First-principles data

1. Na2SO3 (disodium sulfite) in P-3, N dopant on an O site (NO), 1-in-18 replacement: HSE lattice constant a 5.475 Å, lattice constant c 6.189 Å, mean distance from the doped site to its nearest neighbour 1.494 Å, change in volume per atom 1.126 %
2. SiO2 (silicon(IV) oxide) in P2_12_12_1: GGA-PBEsol lattice constant a 7.016 Å, lattice constant b 7.115 Å, lattice constant c 7.115 Å [experimental value: a = 7.09, b = 7.22, c = 7.3 Å (diffraction, on the paper's own axes)]
3. La9In3O2 in P-3m1: r²SCAN lattice constant a 7.229 Å, lattice constant c 8.871 Å
4. PuPd2Si2 in Fmmm: GGA-PBEsol lattice constant a 5.689 Å, lattice constant b 5.693 Å, lattice constant c 10.24 Å
5. Cu8P in I4/mmm: r²SCAN lattice constant a 7.592 Å, lattice constant c 3.613 Å
6. Ta3Al2C in P4_132, Ti dopant on a Ta site (TiTa), 1-in-12 replacement: r²SCAN lattice constant a 7.054 Å, mean distance from the doped site to its 2 nearest neighbours 2.174 Å, change in volume per atom -0.371 %
7. TiSnS2Se2 in P3m1: r²SCAN+D3(BJ) lattice constant a 3.625 Å, lattice constant c 24.09 Å
8. MgS2O7 (magnesium disulfate) in P-1: HSE lattice constant a 4.941 Å, lattice constant b 6.935 Å, lattice constant c 8.364 Å
9. 6R-tantalum disulphide, Mo dopant on a Ta site (MoTa) (site 1 of 2), 1-in-8 replacement: r²SCAN+D3(BJ) lattice constant a 3.330 Å, lattice constant c 35.70 Å, mean distance from the doped site to its 6 nearest neighbours 2.439 Å, change in volume per atom -0.845 %
10. In8GaSn6 in R-3, Mg dopant on an In site (MgIn) (13-fold site), 1-in-16 replacement: GGA-PBEsol lattice constant a 8.341 Å, lattice constant c 19.20 Å, mean distance from the doped site to its 13 nearest neighbours 3.352 Å, change in volume per atom -0.977 %
11. Sr5Ga5Bi in P-6m2, Pb dopant on a Bi site (PbBi), 1-in-4 replacement: r²SCAN lattice constant a 5.789 Å, lattice constant c 10.55 Å, mean distance from the doped site to its 5 nearest neighbours 3.379 Å, change in volume per atom -0.332 %
12. La4Bi2AsN2 in C2/m, Sb dopant on a Bi site (SbBi), 1-in-6 replacement: r²SCAN lattice constant a 16.43 Å, lattice constant b 4.242 Å, lattice constant c 9.242 Å, mean distance from the doped site to its nearest neighbour 2.868 Å, change in volume per atom -0.361 %
13. Ga3NAs2 in Pmm2: r²SCAN lattice constant a 3.743 Å, lattice constant b 11.32 Å, lattice constant c 5.213 Å
14. NiAgIn4 in P4/mmm: r²SCAN lattice constant a 4.442 Å, lattice constant c 6.560 Å
15. ordered Sn0.1875Ge0.8125 in Cm: r²SCAN lattice constant a 14.34 Å, lattice constant b 8.284 Å, lattice constant c 7.163 Å
16. pyrite iridium(IV) oxide, H dopant on an O site (HO), H doping level: 12.5%: r²SCAN lattice constant a 4.852 Å, mean distance from the doped site to its 3 nearest neighbours 1.928 Å, change in volume per atom -1.784 %